Simulation summary

We ran r2SCAN on In2Ga3P4As [Imm2] and found that its static permittivity is 12.6.

When the cesium magnesium arsenide CsMgAs [P4/nmm] is calculated with PBEsol (remark: doubtful), the static permittivity is 12.4.

When ordered Sc<sub>0.25</sub>Al<sub>0.75</sub>N [R3m] is calculated with r2SCAN, the static permittivity is 9.5. As measured, Sc0.25Al0.75N (wurtzite, P63mc) has a static permittivity of 12.5 (film, along c, impedance spectroscopy).

When SrSnO3 [Cmcm] is calculated with r2SCAN, the static permittivity is 11.8. Experimentally, SrSnO3 (Pnma) has a static permittivity of 12 (ceramic).

We ran PBEsol on the cesium palladium selenide Cs<sub>2</sub>PdSe<sub>2</sub> [Immm] (with the lattice vectors of Cs<sub>2</sub>PdS<sub>2</sub>) and found that its static permittivity is 9.3.

We ran PBEsol on wurtzite-derived Mg<sub>2</sub>PN<sub>3</sub> (+2% biaxial strain parallel to (100)) and found that its static permittivity is 10.0.

When AlGeP [Cm] is calculated with PBEsol (remark: doubtful), the static permittivity is 13.1.

When Fr2RbH3 [I4/mmm] (-3% biaxial strain in the (100) plane, other dimensions held) is calculated with PBEsol, the static permittivity is 10.8.

When Rb2AgAsF6 [Fm-3m] is calculated with PBEsol, the static permittivity is 15.6.

When AgAcOSe [P4/nmm] (+1.5% (110) biaxial strain, out-of-plane dimension fixed) is calculated with PBEsol (remark: doubtful), the static permittivity is 22.2.

We ran PBEsol on the platinum nitride PtN<sub>2</sub> [Pa-3] and found that its static permittivity is 19.4.

We ran LDA on lime (CaO) (uniaxial strain ε = +1.6% along [110]) and found that its static permittivity is 15.3. In experiments on unstrained CaO (NaCl type, Fm-3m), the static permittivity is 11.8.

We ran r2SCAN on ordered Al<sub>0.25</sub>Ga<sub>0.75</sub>N [Pmm2] and found that its static permittivity is 9.4.

We ran PBEsol on BaSrAuAs [F-43m] (remark: doubtful) and found that its static permittivity is 37.6.

We ran r2SCAN+D3(BJ) on the rubidium sodium magnesium oxide RbNaMgO<sub>2</sub> [C2/c] and found that its static permittivity is 10.0.

We ran PBEsol on the yttrium silver selenide YAgSe<sub>2</sub> [C2/m] and found that its static permittivity is 15.3.

We ran r2SCAN on the tin tantalum niobium oxide Sn<sub>2</sub>TaNbO<sub>7</sub> [Cm] and found that its static permittivity is 34.6.

We ran PBEsol on the strontium calcium fluoride SrCa<sub>2</sub>F<sub>6</sub> [P-31m] and found that its static permittivity is 7.7.

When MgSbSe<sub>2</sub>I [C2/m] is calculated with PBEsol, the static permittivity is 27.8.

When SnTiHfBa<sub>3</sub>O<sub>9</sub> [P3m1] is calculated with LDA+U, the static permittivity is 32.6.

When PbB<sub>2</sub>ZrS<sub>5</sub>O [P1] is calculated with PBEsol, the static permittivity is 25.1.

We ran PBEsol on Rb<sub>3</sub>BAs<sub>2</sub> [C2/c] ([001]–[010] shear strain: +3.6%) and found that its static permittivity is 9.3.

We ran PBEsol on the strontium silver selenide SrAg<sub>2</sub>Se<sub>2</sub> [I4/mmm] (remark: doubtful) and found that its static permittivity is 30.7.

We ran r2SCAN on the rubidium sodium iridium chloride Rb<sub>2</sub>NaIrCl<sub>6</sub> [Fm-3m] and found that its static permittivity is 7.0.

When Pb<sub>2</sub>Sb<sub>2</sub>O<sub>4</sub>BrCl [Amm2] (uniaxial strain ε = -0.8% along [001]) is calculated with r2SCAN, the static permittivity is 27.2.

When ZnMg<sub>3</sub>Se<sub>2</sub>Te<sub>2</sub> [R3m] is calculated with PBEsol (remark: doubtful), the static permittivity is 8.6.

We ran BLYP+D3(BJ)-ATM on the beryllium zinc telluride BeZn<sub>3</sub>Te<sub>4</sub> [P-43m] (+3% biaxial strain parallel to (001)) and found that its static permittivity is 11.1.

We ran r2SCAN on the barium tantalum niobium oxide BaTaNbO<sub>6</sub> [Cm] (uniaxial strain ε = -0.75% along [001]) and found that its static permittivity is 14.8.

When antifluorite Mg<sub>2</sub>C is calculated with r2SCAN, the static permittivity is 15.1.

When the calcium zinc oxide CaZn<sub>7</sub>O<sub>8</sub> [P3m1] (+1.5% biaxial strain parallel to (10-10)) is calculated with r2SCAN, the static permittivity is 9.2.

We ran PBEsol on Ca<sub>2</sub>K<sub>2</sub>PAs [P4mm] and found that its static permittivity is 15.9.

We ran r2SCAN+D3(BJ) on the radium palladium oxide RaPdO<sub>3</sub> [P6<sub>3</sub>mc] and found that its static permittivity is 15.8.